As measured, Mg2SiO4 (Pnma) has a volume of 10.37 Å³/atom (295 K, diffraction). r²SCANh predicts that forsterite (magnesium orthosilicate) has a mean atomic volume of 10.2 Å³/atom.
r2SCAN predicts that La₂Al₂Sn (Cmcm) has a mean atomic volume of 28.1 Å³/atom.
HSE06 gives Hg₂ZnTe₃ (Cc) a mean atomic volume of 33.0 Å³/atom.
r2SCAN predicts that Hg₂Cd₂ZnSe₅ (C2) has a mean atomic volume of 27.7 Å³/atom.
r²SCAN0 predicts that Mg₃₁VO₃₂ (Pm3̄m) has a mean atomic volume of 9.1 Å³/atom.
r²SCAN+rVV10 predicts that PrIr₂Zn₄ (P4₂/mnm) has a mean atomic volume of 16.8 Å³/atom.
When Rb3BAs2 (C2/c) is measured, the volume is 34.62 Å³/atom (diffraction). r2SCAN predicts that Rb₃BAs₂ (C2/c) has a mean atomic volume of 34.9 Å³/atom.
r2SCAN predicts that La₂₃NbAl₇₂ (P6̄m2) (nonmagnetic calculation) has a mean atomic volume of 22.1 Å³/atom.
r2SCAN gives YHgIn (P6̄2m) a mean atomic volume of 24.6 Å³/atom.
r2SCAN gives Y₁₆Rh₁₅As (Fm3̄m) a mean atomic volume of 20.1 Å³/atom.
r²SCAN+rVV10 predicts that CsAuI₂Br (I4/mmm) has a mean atomic volume of 38.1 Å³/atom.
r²SCAN+rVV10 predicts that Y₆SbSe₄ (Cmcm) has a mean atomic volume of 25.2 Å³/atom.
When ThMn2Si2 (I4/mmm) is measured, the volume is 16.70 Å³/atom (diffraction). r2SCAN predicts that ThMn2Si2 (I4/mmm) has a mean atomic volume of 17.7 Å³/atom.
r2SCAN gives Zr₃Co₄Ge₄ (Immm) a mean atomic volume of 15.0 Å³/atom.
r2SCAN predicts that MgCdS2 (P-4m2) has a mean atomic volume of 24.0 Å³/atom.
r2SCAN gives Mo3Pd5 (Pmm2) a mean atomic volume of 15.1 Å³/atom.
Measurements on SrF2 (Fm-3m) find a volume of 16.26 Å³/atom (diffraction). r2SCAN gives strontiofluorite (strontium fluoride) (nonmagnetic calculation) a mean atomic volume of 16.2 Å³/atom.
r2SCAN predicts that Fe₇Co₂₄Sn (Pm3̄m) has a mean atomic volume of 11.3 Å³/atom.
r2SCAN predicts that Cr₁₁Ru₄ (P4₂/mnm) has a mean atomic volume of 12.7 Å³/atom.
r2SCAN predicts that Ti₁₂Al₁₂Si₁₂H (Amm2) (nonmagnetic calculation) has a mean atomic volume of 14.5 Å³/atom.
r²SCAN+rVV10 predicts that Th₂In (I4/mcm) has a mean atomic volume of 30.4 Å³/atom.
r2SCAN predicts that Er₂Ir₂In (P4/mbm) has a mean atomic volume of 20.7 Å³/atom.
Experiment gives Be (P63/mmc) a volume of 8.11 Å³/atom (diffraction). r2SCAN predicts that beryllium (P6₃/mmc) has a mean atomic volume of 7.9 Å³/atom.
In the lab, WB (I41/amd) shows a volume of 10.27 Å³/atom (diffraction). r2SCAN predicts that α-tungsten monoboride has a mean atomic volume of 10.3 Å³/atom.
r2SCAN gives HfMn6Ga2Sn4 (P6/mmm) a mean atomic volume of 17.8 Å³/atom.
r2SCAN gives CaLaN (P4/nmm) a mean atomic volume of 24.9 Å³/atom.
r²SCANh gives Sr8Pt8PoTe7O48 (P312) a mean atomic volume of 14.2 Å³/atom.
r2SCAN predicts that Sr₂Ge₂Se₅ (P2₁/c) has a mean atomic volume of 27.2 Å³/atom.
r2SCAN gives Sc₂Pt₅Ga (Pbam) a mean atomic volume of 15.8 Å³/atom.
r2SCAN predicts that Rh₄GeSb₃ (Pm) has a mean atomic volume of 17.8 Å³/atom.
r2SCAN predicts that ScHf3N4 (Cmmm) has a mean atomic volume of 11.5 Å³/atom.
r2SCAN predicts that Rb₂K₃AuAs₂ (P6₃/mmc) has a mean atomic volume of 36.0 Å³/atom.